Computed values

## BiGe2InTe5 (P3m1)
rev-vdW-DF2 results
ρ: 6.731 g cm⁻³
mean nearest-neighbor separation: 2.950 Å
a-axis lattice constant: 4.268 Å
cell parameter along the c axis: 17.31 Å
average distance from the Bi site to its 6 nearest neighbors: 3.161 Å

## HfS7SeSn3 (P3m1)
PBE+D3(BJ) results
ρ: 5.101 g cm⁻³
mean nearest-neighbor separation: 2.581 Å
a-axis lattice constant: 3.664 Å
cell parameter along the c axis: 23.46 Å
average distance from the Hf site to its 6 nearest neighbors: 2.603 Å

## AlBNP (P3m1)
r2SCAN+rVV10 results
ρ: 2.611 g cm⁻³
mean nearest-neighbor separation: 2.027 Å
a-axis lattice constant: 2.570 Å
average distance from the Al site to its 9 nearest neighbors: 2.600 Å

## Cu2Ge2Y (I4/mmm)
GGA-PBEsol results
ρ: 7.341 g cm⁻³
mean nearest-neighbor separation: 2.539 Å
a-axis lattice constant: 4.004 Å
cell parameter along the c axis: 10.19 Å
average distance from the Y site to its 16 nearest neighbors: 3.162 Å
experiment: a = 4.035, c = 10.303 Å (CeAl2Ga2 type)

## full-Heusler AlFe2Nb (Fm-3m)
GGA-PBE results
ρ: 7.456 g cm⁻³
mean nearest-neighbor separation: 2.559 Å
a-axis lattice constant: 5.909 Å
average distance from the Nb site to its 8 nearest neighbors: 2.559 Å

## L10 FePd (P4/mmm), alternating spin-up and spin-down (110) planes
GGA-PBEsol results
ρ: 10.23 g cm⁻³
mean nearest-neighbor separation: 2.616 Å

## AlGa3P4 (Cm)
LDA results
ρ: 3.779 g cm⁻³
mean nearest-neighbor separation: 2.338 Å
a-axis lattice constant: 14.20 Å
unit-cell parameter b: 3.814 Å
cell parameter along the c axis: 6.601 Å
conventional-cell β: 117.7 degrees

## CuTa (Pm-3m)
GGA-PBE results
ρ: 13.35 g cm⁻³
mean nearest-neighbor separation: 2.703 Å
a-axis lattice constant: 3.121 Å
minimum distance from Cu to any other atom: 2.703 Å

## B2GaN3 (Fmm2)
r2SCAN+rVV10 results
ρ: 3.608 g cm⁻³
mean nearest-neighbor separation: 1.517 Å
a-axis lattice constant: 6.401 Å
unit-cell parameter b: 8.165 Å
cell parameter along the c axis: 4.697 Å
average distance from the Ga site to its 3 nearest neighbors: 1.822 Å

## Ge3Hf3N8 (P-6)
r²SCAN results
ρ: 7.042 g cm⁻³
mean nearest-neighbor separation: 1.902 Å
a-axis lattice constant: 8.511 Å
cell parameter along the c axis: 3.253 Å
average distance from the Hf site to its 4 nearest neighbors: 2.021 Å

## AlBiLaO6Sc (R3)
GGA-PBE results
ρ: 6.309 g cm⁻³
mean nearest-neighbor separation: 2.070 Å
a-axis lattice constant: 5.703 Å
cell parameter along the c axis: 14.46 Å
average distance from the La site to its 6 nearest neighbors: 2.478 Å

## thiospinel CuIr2S4 (Fd-3m), -1.5% equibiaxial strain in (001)
GGA-PBE results
ρ: 7.939 g cm⁻³
mean nearest-neighbor separation: 2.330 Å
minimum distance from S to its nearest neighbors: 2.314 Å
distance from S to its farthest first-shell neighbor: 2.382 Å
strain component in the direction normal to (001): 1.477 %
experiment: unstrained CuIr2S4 (cuproiridisite, Fd-3m): density = 7.84 g/cm³

## AsGa3P2 (I-4m2)
GGA-PBEsol results
ρ: 4.581 g cm⁻³
mean nearest-neighbor separation: 2.376 Å
a-axis lattice constant: 3.899 Å
cell parameter along the c axis: 16.50 Å
average distance from the Ga site to its 4 nearest neighbors: 2.386 Å

## Pb3Y (Pm-3m)
GGA-PBEsol results
ρ: 10.62 g cm⁻³
mean nearest-neighbor separation: 3.399 Å
a-axis lattice constant: 4.807 Å
average distance from the Y site to its 12 nearest neighbors: 3.399 Å
experiment: a = 4.814 Å (diffraction)

## Ga4W (Immm)
GGA-PBEsol results
ρ: 9.007 g cm⁻³
mean nearest-neighbor separation: 2.455 Å
unit-cell parameter b: 5.870 Å
cell parameter along the c axis: 7.388 Å
average distance from the W site to its 12 nearest neighbors: 2.826 Å

## AlN2Sc (Pmmn)
GGA-PBE results
ρ: 4.123 g cm⁻³
mean nearest-neighbor separation: 2.088 Å
a-axis lattice constant: 3.025 Å
unit-cell parameter b: 4.405 Å
cell parameter along the c axis: 6.042 Å
average distance from the Al site to its 6 nearest neighbors: 2.111 Å